Calculated properties

| Formula | Symmetry | System | Method | Remark | Result | expt. |
|---|---|---|---|---|---|---|
| kalsilite (KAlSiO4) | P6_3, hexagonal | - | r2SCAN | - | volume per atom 14.4 Å³/atom | volume 14.32 Å³/atom (diffraction) |
| YBC3 | Pmm2 | no spin | r2SCAN+rVV10 | - | formation energy from the elements -0.12 eV atom⁻¹ | - |
| TlAsSe2 | P2_1, monoclinic | - | r2SCAN | - | formation energy from the elements -0.26 eV atom⁻¹ | - |
| SrAl2 | Imma | interstitial H | r2SCAN | - | single-atom hydrogen binding energy in the host 0.23 eV; lattice volume expansion due to a single hydrogen interstitial 4.2 Å3; change in total cell magnetisation on addition of one hydrogen atom 0.00 μB | - |
| Ca2PdH4 | I4/mmm | (101) surface | r2SCAN+rVV10 | may be polar | E_surf 0.82 J m-2 | - |
| CuAl6 | Cmcm | - | r2SCAN | - | net magnetization 0.00 μ_B/atom | - |
| Y2NiRu (110) | Fm-3m, cubic | - | r2SCAN | - | vacuum work function 3.49 eV | - |
| KClF6 | R-3m, rhombohedral | - | r2SCAN | - | formation energy from the elements -1.27 eV atom⁻¹ | - |